- N$_3$Ta$_2$V (P$\bar{6}$2m, No. 189): MS2 (remark: doubtful: it includes the strain energy of another functional's geometry) ΔH$_f$ -1.1 eV per atom
- GaInNSb (R3m, No. 160): optB88-vdW V/N 23 Å³/atom
- zinc blende MgSe (F$\bar{4}$3m, No. 216): PBEsol+D3(BJ) V/N 26 Å³/atom
- S$_2$Sb$_2$SnTe$_2$, 2D sheet, +4% biaxial strain in its plane: rSCAN (remark: doubtful) electron affinity 5.2 eV
- Ga3BAs4 (P-43m): PBEsol+D3 theoretical bandgap 0.8 eV
- InAlN2 (R3m): LAK theoretical bandgap 1.5 eV; vs expt.: Al0.5In0.5N (alloy, wurtzite, P63mc): optical gap 2.56 eV (film, sputtered on sapphire, degenerate n-type 10^20-10^21 cm-3, Burstein-Moss shifted)
- Th2SbN2 (I4/mmm): r²SCAN V/N 23 Å³/atom; vs expt.: volume 22.25 Å³/atom (diffraction)
- Fe$_2$Mn (Fmmm, No. 69), -4.5% biaxial strain in the (001) plane: PBEsol V/N 10 Å³/atom
- wolframite-type NiO$_4$W, -0.75% biaxial strain in the (001) plane: mBJ net magnetization 0.3 μB per atom
- GeHf$_2$O$_8$Si (I$\bar{4}$, No. 82), +1.2% biaxial strain in the (110) plane: PBEsol theoretical minimum vertical band gap 4.602 eV
- Se$_2$TaTe$_2$W (P$\bar{6}$m2, No. 187), -0.8% uniaxial strain along [1-100]: vdW-DF-C09 D(E) averaged from about 0.2 eV below to about 0.2 eV above E$_F$ 0.547 states/eV per atom
- TlCu3O2 (R-3m): PBE ΔH$_f$ -0.4 eV per atom